Calculated properties

SrZn2As2 (space group P-3m1, No. 164) by r2SCAN => shear modulus 38 GPa, elastic modulus 95 GPa
V4O7F5 (space group P1) by r2SCAN+U => incompressibility 27 GPa
CuPS(010) surface (space group Pnma, No. 62) by r2SCAN => surface energy 0.56 J m⁻²
La4Ni3Rh (space group Pmm2, No. 25) by r2SCAN => net magnetic moment μ 0.00 Bohr magnetons per atom
D88 Zr5Si3 by r2SCAN (remark: the crystal is unstable) => −ΔE_rxn for H2 uptake 2.10 eV per molecule
Ti2VO4 (space group Fdd2) by r2SCAN+DMFT at 600 K => relative DMFT spectral weight of the magnetic ions at the poorer gap edge (taken as 0 for no gap or a gap set by a wide band) 0.00 %
MgAl4O7 (space group C2/c) by r2SCAN => incompressibility 141 GPa
NaCuSe2 (space group Cccm) by r2SCAN => shear modulus 18 GPa, elastic modulus 47 GPa
Sc6Se5 (space group C2/m) by the RPA on the bulk modulus (on r2SCAN's orbitals) => RPA bulk modulus 78.4 GPa
Ga2Te5 (space group I4/m, No. 87) by HSE06 => theoretical E_g^dir 1.55 eV, theoretical E_g (with SOC) 1.44 eV; vs experiment: Ga2Te5 (I4/m): smallest direct gap = 1.36 eV (film, optical absorption corrected for scattering)
trigonal YOF by r2SCAN => ΔH_f -4.21 eV atom⁻¹; vs experiment: formation enthalpy = -1235 kJ/mol (powder, 298 K, oxide melt drop solution calorimetry)
MgFe2Cr3O8 (space group R3m, No. 160) by r2SCAN+U => ΔH_f -2.25 eV atom⁻¹
Ca3AlSb3(100) surface (space group Pnma, No. 62) by r2SCAN => surface energy 0.46 J m⁻²
LaGaSe2 (space group Pm) by r2SCAN+rVV10 => atomic volume 24.6 A^3/atom
BeSiP2 (space group I-42d, No. 122) by HSE06 => theoretical E_g^dir 1.85 eV
Sm3Mg2Al (space group P-3m1, No. 164) by r2SCAN => incompressibility 46 GPa
TiWB2 (space group Amm2) by ab initio molecular dynamics (r2SCAN, at a learned potential's melting point) (remark: with its light atoms made heavier) => atom-averaged self-diffusivity of the melt at the predicted melting point from first-principles molecular dynamics 2.6 10⁻⁵ cm²/s
NdFe6Ga6 (space group Immm), compare: mixture by PBEsol against the same mixture relaxed again => PBEsol energy relative to the mixture of competing phases -21 meV atom⁻¹
HfFe3Co8Ga4 (space group R-3m, No. 166) by r2SCAN => shear modulus 94 GPa, elastic modulus 242 GPa
Mn6C (space group Cmcm, No. 63) by r2SCAN => incompressibility 78 GPa
C49 TiSi2 (space group Cmcm, No. 63) by r2SCAN => shear modulus 116 GPa, elastic modulus 270 GPa; vs experiment: TiSi2 (C49, Cmcm): Young's modulus = 142 GPa (film, wafer curvature); TiSi2 (Fddd): shear modulus = 116.9 GPa (single crystal, Hill average of Nakamura's measured elastic constants)
Sr3Ta2O7 (space group I4/mmm, No. 139) by PBEsol => net magnetic moment μ 0.00 Bohr magnetons per atom
SrLa4H10 (space group R-3m) by r2SCAN => shear modulus 34 GPa, elastic modulus 85 GPa
ordered Mg0.25Cd0.25Zn0.5Se (space group I-42m, No. 121) by r2SCAN => ΔH_f -0.97 eV atom⁻¹